First-principles data

Formula & Space group & System & expt. & Functional & Remark & Result \\
\hline
Y2SeSF2 & P2/m & SL with (m, n) = (1, 1) & - & r2SCAN & - & m_e* 0.76 m₀ \\
Al2Y3Mg & P4/mmm & - & - & HISS & - & volume per atom 24.6 Å^3/atom \\
Bi2Ga2SeS & Cm & SL with (m, n) = (1, 1) & - & HSE06+D3 & - & calculated bandgap energy 0.80 eV \\
SrBaCs2Sb2 & Pccm & SL with (m, n) = (1, 1) & - & mBJ & - & directionally averaged hole effective mass (harmonic mean) 1.372 m₀ \\
AlTlPAs & Pmm2 & - & - & PET-OMat-S+D3(BJ) (machine-learned potential) & - & formation enthalpy -0.09 eV per atom \\
YPtGe2 & Cmcm & - & - & PET-OMAD-S (machine-learned potential) & - & volume per atom 19.1 Å^3/atom \\
CVMo & P-3m1 & SL with (m, n) = (2, 2) & - & r2SCAN & - & volume per atom 11.7 Å^3/atom \\
SnZnTe2 & R-3m & SL with (m, n) = (1, 1) & - & SG4 & - & volume per atom 26.1 Å^3/atom \\
HfSSe & - & sheet, two layers, parallel, Se over S & - & LDA & doubtful & ionization energy 5.71 eV \\
Sr2Ca4SeTe5 & C2/m & - & - & PET-OMAD-S+D3(BJ) (machine-learned potential) & - & formation enthalpy -1.77 eV per atom \\
Cd2ScLaCs2S6 & C2/m & SL with (m, n) = (1, 1) & - & LDA & - & directionally averaged hole effective mass (harmonic mean) 0.888 m₀ \\
Mg2PN3 & Cmc2_1 & - & - & HSE06+BSE & - & median optical transition energy E_med 8.591 eV \\
GaHg2CuSe2S2 & Fmm2 & SL with (m, n) = (1, 1) & - & GAM & - & formation enthalpy -0.21 eV per atom \\
InScN2 & Pmn2_1 & SL with (m, n) = (2, 2) & - & SevenNet-0 (machine-learned potential) & - & bulk modulus K 129 GPa \\
Al3FeLa & Pm-3m & - & - & PBEsol & - & volume per atom 18.7 Å^3/atom \\
PbAt2 & - & 2D sheet & - & SCAN+rVV10 & - & ionization energy 6.10 eV \\
GaAgLiBa & P2/m & SL with (m, n) = (1, 1) & - & SevenNet-l3i5 (machine-learned potential) & - & formation enthalpy -0.28 eV per atom \\
SnGeSi2C2 & Pmm2 & 2 + 2 superlattice & - & r2SCAN & - & volume per atom 15.3 Å^3/atom \\
SnSiO4 & I-4m2 & - & - & HSE06 & - & mass density 5.298 g/cm^3; average distance from each atom to its closest neighbor 1.823 Å; lattice parameter a 3.741 Å; cell length c 9.440 Å; avg. distance from Si to its 6 NNs 1.836 Å \\
Ru3V2Ge2 & R3m & - & - & TM & doubtful: it includes the strain energy of another functional's geometry & formation enthalpy -0.40 eV per atom \\
WMoB & P4/mbm & SL with (m, n) = (1, 1) & - & HSE06 & - & calculated bandgap energy 0.00 eV \\
BaFeCoP2 & I-4m2 & - & - & r2SCAN & - & lattice parameter a 3.740 Å; cell length c 12.59 Å; mass density 5.920 g/cm^3; average distance from each atom to its closest neighbor 2.414 Å; avg. distance from Ba to its 20 NNs 3.543 Å \\
HfGeO4 (hafnium germanate) & I4_1/a & - & volume = 10.34 Å³/atom (diffraction) & CHGNet 0.3.0+D3(BJ) (machine-learned potential) & - & volume per atom 10.4 Å^3/atom \\
RhAlK2SeS3 & Cm & SL with (m, n) = (1, 1) & - & AM05 & - & calculated bandgap energy 1.20 eV \\